Calculated properties

Within HSEsol, a 2D form of TiCrCl6 is found to have an electron affinity of 4.48 eV.
Within DFT-r2SCAN, a (10-11)-oriented surface of rhombohedral Fe2CoNi2 (space group R-3m) (4.3 Å film) is found to have a surface energy of 2.41 J/m².
Pt substituting for Co (site 2 of 6) in Co6Pd (space group P-3m1) (8.33% Pt) was studied in HSEsol, where its density of states within about 0.4 eV of the Fermi level equals 0.268 states/eV per atom, its spin polarisation near the Fermi level equals -16.48 %, its net spin moment of the cell equals 23.15 μB and its largest spin moment on one atom equals 2.299 μB.
Within DFT-PBEsol, P substituting for O in hexagonal RuO3 (space group P6322) (1 in 18) is found to have a density of states within about 0.4 eV of the Fermi level of 0.495 states/eV per atom.
Within AM05, a neutral vacant Cd site (site 3 of 3) in monoclinic CsLiCd3O4 (space group Cm) (27-atom cell) is found to have a net spin moment of the cell of 2 μB and a largest spin moment on one atom of 0.257 μB.
A (110)-oriented surface of tetragonal Au4Ag5 (space group I4/mmm) (12.2 Å film) was studied in TASK, where its density of states within about 0.2 eV of the Fermi level equals 0.256 states/eV per atom.
Within WC, monoclinic Cd5BeS3Te3 (space group Cm) is found to have a formation energy of -0.50 eV per atom.
Within v2-sregTM, weissbergite (TlSbS2) is found to have a theoretical band gap of 1.65 eV. Experiment gives it a band gap of 1.42 eV (thermal gap, conductivity vs temperature).
A neutral Pb vacancy (next to 4 S and 2 Se) in PbSnSSe (space group P2/m) (32-atom cell, from the pure elements) was studied in rMS-RPBEl (remark: doubtful: it includes the strain energy of another functional's geometry), where its formation energy equals 0.82 eV.
Within r2SCAN+D4, the (100) surface of Au2Zn3 (space group Fdd2) (6.9 Å film) is found to have a work function of 4.64 eV.
Ge substituting for Al in CuAlSTe (space group I212121) (1 in 8) was studied in DFT-PBEsol, where its substitution energy equals 1.84 eV.
The (110) surface of Fe2CoPd3 (space group P4/mmm) (5.6 Å film) was studied in DFT-r2SCAN, where its magnetic moment equals 1.60 μB per atom.
Br substituting for S (site 3 of 3) in monoclinic Cd6S5Se (space group P2/m) (1 in 10) was studied in DFT-PBEsol, where its substitution energy equals -0.44 eV.
A 2D form of monoclinic KSnFI2 (space group P21/m) (2 layers) was studied in TM, where its ionization energy equals 5.59 eV.
A (010)-oriented surface of monoclinic Al2NP (space group Cm) (3.5 Å film) was studied in r2SCAN+D4, where its surface energy equals 0.90 J/m².
triclinic WAu9Sn2 (space group P1) (close pair) was studied in PET-OMAD-S (machine-learned potential), where its interaction energy of the pair (negative for attraction) equals -1.308 eV.
The (11-20) surface of Co3NiCu3 (space group R3m) (3.7 Å film) was studied in DFT-PBEsol, where its density of states within about 0.2 eV of the Fermi level equals 1.172 states/eV per atom, its spin polarisation near the Fermi level equals -71.36 % and its largest spin moment on one atom equals 1.921 μB.
tetragonal GdYNb2O8 (space group I-4m2) was studied in DFT-r2SCAN, where its theoretical band gap equals 4.51 eV.
Within DFT-r2SCAN, trigonal KCrS2 (space group P-3m1) is found to have a largest spin moment on one atom of 3.091 μB. When KCrS2 (R-3m) is measured, the ordered moment is 3.04 μB (for Cr, powder neutron diffraction).
Within AK13, perovskite ScCrO3 (remark: not the ground state) is found to have a largest spin moment on one atom of 2.902 μB. In the lab, it shows an ordered moment of 2.7 μB (for Cr, at 1.5 K, by neutron diffraction, on a powder).
P substituting for B in tetragonal MgRh2PtB (space group P4/mmm) (1 in 8) was studied in DFT-r2SCAN, where its density of states within about 0.4 eV of the Fermi level equals 0.570 states/eV per atom.
Within DFT-PBEsol, a (100)-oriented surface of tetragonal UNCl (space group P4/nmm) (7.6 Å film) is found to have a magnetic moment of 0.67 μB per atom.
Within MACE-MPA-0+D3(BJ) (machine-learned potential), monoclinic ordered Mg0.2Cd0.8Se0.4Te0.6 (space group Cm) is found to have a volume of 32.0 Å³ per atom.
A (100)-oriented surface of tetragonal K2CuO2 (space group I4/mmm) (7.7 Å film) was studied in DFT-r2SCAN, where its magnetic moment equals 0.20 μB per atom.
Within DFT-r2SCAN, a (010)-oriented surface of orthorhombic Mn2HfWO8 (space group Cmmm) (7.0 Å film) (remark: not the ground state) is found to have a magnetic moment of 0.67 μB per atom.
The (001) surface of Ca4PdIn (space group C2/c) (5.6 Å film) was studied in MACE-MPA-0 (machine-learned potential), where its surface energy equals 0.48 J/m².
A neutral vacant O site (site 2 of 4) in orthorhombic BaPbTi2O6 (space group Amm2) (30-atom cell, from the pure elements) was studied in SevenNet-0 (machine-learned potential) (remark: doubtful: it relaxed to a cell whose proportions differ from the given one's by over 8%), where its formation energy equals 4.87 eV.
Within DFT-r2SCAN, Zn substituting for Ga in rhombohedral LaPd2Ga (space group R-3m) (1 in 8) is found to have a density of states within about 0.4 eV of the Fermi level of 0.519 states/eV per atom.
A (100) slab of TiNiSi2 (about 11 Å thick (on the ordered crystal's own axes), with Zr for the outermost Ti) was studied in DFT-PBEsol, where its work function equals 4.22 eV.
Within DFT-PBEsol, monoclinic Ba2SrSTeSe (space group Pm) is found to have a longitudinal speed of sound in a polycrystal of 3.844 km/s, a transverse speed of sound in a polycrystal of 2.200 km/s and an elastic Debye temperature of 223.5 K.
I substituting for Se (site 2 of 4) in TaMo4S6Se4 (space group Cm) (1 in 8) was studied in rVV10, where its density of states within about 0.4 eV of the Fermi level equals 0.179 states/eV per atom.
A (010)-oriented surface of monoclinic Pb3SnS4 (space group P21/m) (6.2 Å film) was studied in DFT-r2SCAN, where its electron affinity equals 3.71 eV.